First-principles data

## Sn5Cu2Ag (space group Cm)
PET-OMat-S (machine-learned potential) results
remark: doubtful: it relaxed to a cell whose proportions differ from the given one's by over 8%; without LO-TO splitting
ω_max(Γ): 184 cm-1

## Sn2Au2Mg2Sr (space group R-3m)
PET-MAD-S 1.6 (machine-learned potential) results
remark: without LO-TO splitting
ω_max(Γ): 252 cm-1

## beryllia (BeO) (space group P42/mnm), +1% biaxial strain in the (001) plane, other dimensions held
Tersoff (force field) results
remark: without LO-TO splitting
ω_max(Γ): 1254 cm-1
experiment: unstrained BeO (bromellite, P63mc): highest zone-centre phonon = 1097 cm⁻¹ (Raman)

## Co5B2 (space group C2/c)
r2SCAN results
remark: doubtful; without LO-TO splitting
ω_max(Γ): 628 cm-1

## Ga2CuPS2 (space group I-4m2)
PBEsol results
remark: without LO-TO splitting
ω_max(Γ): 374 cm-1

## CoVMn14 (space group P4/mmm)
MACE-MPA-0 (machine-learned potential) results
remark: without LO-TO splitting
ω_max(Γ): 183 cm-1

## AgMg2O6Cl (space group R3)
SevenNet-l3i5 (machine-learned potential) results
remark: doubtful: it relaxed to a cell whose proportions differ from the given one's by over 8%; without LO-TO splitting
ω_max(Γ): 816 cm-1

## In3AuP2Te2 (space group P-4m2)
N12 results
remark: without LO-TO splitting
ω_max(Γ): 303 cm-1

## Ca3PbSn2O9 (space group P-3m1)
MACE-MPA-0 (machine-learned potential) results
remark: without LO-TO splitting
ω_max(Γ): 784 cm-1

## Be4RbAs3 (space group P4/mmm)
PBEsol results
remark: without LO-TO splitting
ω_max(Γ): 554 cm-1

## ZnHg2Mg2Te5 (space group I-4m2)
PBEsol results
remark: without LO-TO splitting
ω_max(Γ): 281 cm-1

## α-boric oxide, started as P31
PBEsol results
remark: without LO-TO splitting
ω_max(Γ): 1452 cm-1

## AlSb (space group Cmcm)
r2SCAN results
remark: doubtful: it relaxed to a cell whose proportions differ from the given one's by over 8%; without LO-TO splitting
ω_max(Γ): 257 cm-1
experiment: AlSb (F-43m): highest zone-centre phonon = 319 cm⁻¹ (infrared reststrahlen reflectivity)

## AlGaPAs (space group P3m1), +3% biaxial strain in the (0001) plane
PBEsol results
remark: without LO-TO splitting
ω_max(Γ): 387 cm-1

## CBrN (space group P4/nmm), at 1.5 GPa
r2SCAN+D3(BJ) results
remark: without LO-TO splitting
ω_max(Γ): 2247 cm-1
experiment: CBrN (Pmmn) at ambient pressure: highest zone-centre phonon = 2190 cm⁻¹ (polycrystal, 78 K, Raman)

## Co4MnTi (space group F-43m)
MACE-MPA-0 (machine-learned potential) results
remark: without LO-TO splitting
ω_max(Γ): 357 cm-1

## TaSi5C6 (space group P-4m2)
PBEsol results
remark: without LO-TO splitting
ω_max(Γ): 867 cm-1

## Ni8Ag (space group I4/mmm)
EAM (force field) results
remark: without LO-TO splitting
ω_max(Γ): 272 cm-1

## Ga2In4AsSb5 (space group Pmm2)
MACE-MPA-0 (machine-learned potential) results
remark: without LO-TO splitting
ω_max(Γ): 215 cm-1

## PdLu2BaO5 (space group P4/mbm)
SevenNet-0 (machine-learned potential) results
remark: without LO-TO splitting
ω_max(Γ): 678 cm-1

## Au2ScO4 (space group I41/a)
SevenNet-l3i5 (machine-learned potential) results
remark: without LO-TO splitting
ω_max(Γ): 558 cm-1

## Pt3FeMn4 (space group Pmmm)
SevenNet-l3i5 (machine-learned potential) results
remark: doubtful: it relaxed to a cell whose proportions differ from the given one's by over 8%; without LO-TO splitting
ω_max(Γ): 233 cm-1

## AlPt6Mg5 (space group Immm)
MACE-MPA-0 (machine-learned potential) results
remark: without LO-TO splitting
ω_max(Γ): 308 cm-1

## C5H5N3O (space group P-1)
rVV10 results
remark: without LO-TO splitting
ω_max(Γ): 3460 cm-1